DFT results

With DFT-PBEsol, we obtain for Pd5Mg (space group P-62m) a volume of 14.8 Å³ per atom.

With DFT (LDA), we obtain for CaC2-type barium peroxide (remark: without LO-TO splitting) a highest zone-center phonon frequency of 939 cm⁻¹. In the lab, it shows a highest zone-centre phonon of 843 cm⁻¹ (powder, Raman).